Formula  Space group  Case  Theory  Result  experiment
La2Zn2O5  Pnma, no. 62  -  HSE06  theoretical direct band gap 3.40 eV  -
Pt4SeS3  P-4m2, no. 115  -  DD-r2SCANH with spin-orbit coupling  smallest vertical gap relative to the band gap Eg, both from DD-r2SCANH 0.00 eV  -
beta-Ga2Se3  Cc  -  r2SCAN  shear modulus of elasticity 23 GPa; Young's modulus E 57 GPa  Ga2Se3 (F-43m): Young's modulus = 60.5 GPa (Berkovich nanoindentation)
Al2HfO5  Cmcm  -  r2SCAN  density ρ 5.87 g cm⁻³; decomposition energy ΔEd (compound minus competing phases) 96 meV per atom; E_coh 6.87 eV/atom  -
BaPb3Te4  R-3m, no. 166  -  HSE06  theoretical direct band gap 1.55 eV  -
Na3SbTe3(100) slab  P2_13, no. 198  another cut of the same face  r2SCAN+rVV10  surface energy γ 0.39 J m-2  -
NbRhGe(210) slab  Pnma, no. 62  -  r2SCAN  Ead (intact H2O, r2SCAN) -0.95 eV  -
V5CAs3(10-11) slab  P6_3/mcm, no. 193  -  r2SCAN  surface energy γ 1.25 J m-2  -
Cs24Pr7CrO24  Cm, no. 8  -  PBEsol  formation enthalpy -1.79 eV/atom  -
Hf4AlP(332) slab  I422, no. 97  -  r2SCAN+rVV10  work function Φ 4.17 eV  -
Sc2Zr3Ge4  P21/c  -  PBEsol  bulk elastic modulus 116 GPa  -
BaPd2PbAs  P4/nmm, no. 129  -  r2SCAN  V/N 23.3 Å³ per atom  -
Hf2IrN2  I4/mmm  (001) surface  PBEsol  surface energy γ 1.69 J m-2  -
Ca2BiScO6  P2_1/c, no. 14  -  r2SCAN+rVV10  net magnetization 0.00 Bohr magnetons per atom  -
Cu4ScAl3(SO4)8(100) slab  C2/m, no. 12  -  r2SCAN  surface energy γ 0.38 J m-2  -
clinopyroxene MgGeO3  C2/c  neutral O vacancy  r2SCAN  M_tot(with vacancy) − M_tot(pristine) 0.00 Bohr magnetons  -
Mn2GaB2  Cmmm, no. 65  -  r2SCAN  largest atom-resolved magnetic moment 2.81 Bohr magnetons; saturation magnetisation μ_0M_s 0.00 T; absolute spin polarisation at the Fermi level 0.00 %; energetic preference for ferromagnetism over the lowest-lying alternative ordering -123 meV per magnetic atom  -
Li8In3(10-14) slab  R-3m, no. 166  -  r2SCAN  work function Φ 3.05 eV  -
MnP-type IrSi  Pnma  -  PBEsol  density ρ 13.07 g cm⁻³; decomposition energy ΔEd (compound minus competing phases) -36 meV per atom; density of states at the Fermi level 0.37 per eV per atom  density = 13.067 g/cm³ (MnP type, X-ray density)
InGa7Sb8(110) slab  F-43m, no. 216  -  r2SCAN+rVV10  surface energy γ 0.66 J m-2  -
YZr2N3(01-12) slab  P-3m1, no. 164  -  RPBE  ΔE_ads of undissociated H2O at the RPBE level -0.47 eV  -
Pt3Sb2  Ibam, no. 72  -  r2SCAN+rVV10  shear modulus of elasticity 27 GPa; Young's modulus E 76 GPa  -
indium pyrosilicate (In2Si2O7)  C2/m, no. 12  carriers: electrons  HSE06 with spin-orbit coupling where it matters, at 300 K  HSE06 electron DOS mass 0.38 m₀  -
Ag2CdSiS4  I-42m, no. 121  Pt_Ag center  the study of a defect (r2SCAN, against HSE06's band edges)  E_form (mid-gap Fermi level, growth conditions favoring the defect) 1.83 eV  -